1. rock-salt ScSe (Fm-3m), -1% biaxial strain in the (001) plane: LAK calculated band gap 0.00 eV
2. Ga5N2As2Sb (R3m): DFT (r2SCAN) a 3.754 Å, cell length c 46.64 Å, theoretical density 5.674 g/cm3, mean distance to the closest neighbouring atom 2.200 Å
3. tetragonal ordered Hf$_{0.25}$Ti$_{0.75}$ (P4/mmm): r2SCAN+SOC formation energy from the elements 0.09 eV per atom
4. orthorhombic AlCuW$_{2}$ (Pmmm): DFT-LDA average volume per atom 14.1 Å³ per atom
5. rhombohedral barium stannate (R$\bar{3}$c): hybrid DFT (HSE06) (remark: doubtful) average volume per atom 14.0 Å³ per atom [experiment: BaSnO3 (Pm-3m): volume 13.87 Å³/atom (diffraction)]
6. Ti3Ge (I4/mmm): DFT (PBEsol) density of states within about 0.2 eV of the Fermi energy 0.958 states/eV per atom, mean Fermi speed 2.564 10⁵ m/s, G$_{Hill}$ 67.65 GPa, Young's modulus (Voigt–Reuss–Hill average) 173.9 GPa, stiffness matrix element C11 184.3 GPa, stiffness matrix element C12 137.0 GPa
7. Nb4SiGeC2 (P-6m2): DFT (PBEsol) softest optical mode frequency at q = 0 (negative if unstable) 106.5 cm-1, ρ$_{ab}$ (phonon-limited, 300 K) 19.89 μΩ·cm, e-ph resistivity at 300 K (I ∥ c) 20.19 μΩ·cm, EPC constant λ 0.407, electron mean free path (EMFP) at 300 K 7.674 nm
8. tetragonal InTiZr$_{4}$ (P4/mmm): DFT (PBEsol) softest optical mode frequency at q = 0 (negative if unstable) 57.06 cm-1
9. orthorhombic TaLuN$_{2}$O (Pmc2$_{1}$): DFT (r2SCAN) softest optical mode frequency at q = 0 (negative if unstable) 75.49 cm-1
10. MgZr2Rh3 (P4/mmm), on the lattice of MgTi2Rh3: OFR2 calculated band gap 0.00 eV
11. cubic RuV$_{7}$ (Im$\bar{3}$m): hybrid DFT (HSE06) density of states within about 0.2 eV of the Fermi energy 1.131 states/eV per atom
12. orthorhombic chromium monoboride, strained +0.75% in shear between [001] and [010]: CHGNet 0.3.0 (machine-learned potential) (remark: without LO-TO splitting) maximum zone-center phonon frequency (no LO-TO splitting) 519 cm-1
13. hexagonal TiScN (P$\bar{6}$m2): MS1 formation energy from the elements -1.15 eV per atom
14. SrAs3 (C2/m): DFT (PBEsol) formation energy from the elements -0.56 eV per atom
15. tetragonal AlCaBa$_{2}$ (P4/mmm): HISS+SOC density of states within about 0.2 eV of the Fermi energy 0.605 states/eV per atom, mean Fermi speed 3.945 10⁵ m/s
16. rhombohedral GaSc$_{3}$LuN$_{5}$ (R3m): DFT (r2SCAN) softest optical mode frequency at q = 0 (negative if unstable) 80.47 cm-1
17. orthorhombic AlBN$_{2}$ (Pmn2$_{1}$), under biaxial strain of -1.5% in the (001) plane: PET-MAD-S 1.6+D3(BJ) (machine-learned potential) average lattice thermal conductivity at 300 K 95.24 W/(m·K), κ$_{l}$,avg (300 K, no isotope scattering) 97.51 W/(m·K)
18. Nb2MoCN2 (Amm2): DFT-LDA average volume per atom 10.4 Å³ per atom
19. PbGe3Si2N8 (R3m): DFT (r2SCAN) (remark: without LO-TO splitting) maximum zone-center phonon frequency (no LO-TO splitting) 956 cm-1
20. tetragonal Ga$_{2}$MgGe (P4/mmm): rVV10 (remark: doubtful) mean Fermi speed 8.834 10⁵ m/s
21. Lu2S2Se (Immm): rev-vdW-DF2 calculated band gap 1.59 eV
22. rhombohedral Zn$_{4}$CuY (R3m): LAK density of states within about 0.2 eV of the Fermi energy 0.469 states/eV per atom
23. tetragonal Ir$_{2}$Zr$_{2}$La (I4/mmm): DFT (PBEsol) calculated band gap 0.00 eV
24. tetragonal ordered Ag$_{2}$AuTa$_{0.5}$Nb$_{0.5}$S$_{4}$ (P$\bar{4}$m2): DFT (r2SCAN) (remark: without LO-TO splitting) maximum zone-center phonon frequency (no LO-TO splitting) 394 cm-1